Q: What does PBEsol give for copper(I) tetracyanoborate in P4̄3m, cubic (-2.4% (001) biaxial strain)?
A: The volume is 15.4 Å³ per atom.

Q: What does OFR2 give for trigonal barium disilicide (ε_[0001] = +2.4%, uniaxial)?
A: The volume is 25.3 Å³ per atom.
Experiment gives unstrained BaSi2 (P-3m1) a volume of 25.20 Å³/atom (diffraction).

Task: estimate the r2SCAN result for Mg3Zn5O8 in P3m1.
Answer: volume 11.8 Å³ per atom

Task: estimate the r2SCAN result for RbKAu2Se2 in Amm2.
Answer: volume 31.6 Å³ per atom

Q: What does r2SCAN give for NaMg₂InSe₄ in I4̄2m, tetragonal?
A: The volume is 28.3 Å³ per atom.

Q: What does HSE06 give for LuFeNO in P4/mmm, tetragonal?
A: The volume is 12.1 Å³ per atom.

Task: estimate the r2SCAN result for SrP2O6 in C2/m.
Answer: volume 11.1 Å³ per atom
In experiments on SrP2O6 (P21/c), the volume is 13.76 Å³/atom (diffraction).

Q: What does optB88-vdW give for lead hafnate in R3m, rhombohedral?
A: The volume is 14.5 Å³ per atom.
When PbHfO3 (Pbam) is measured, the volume is 13.97 Å³/atom (diffraction).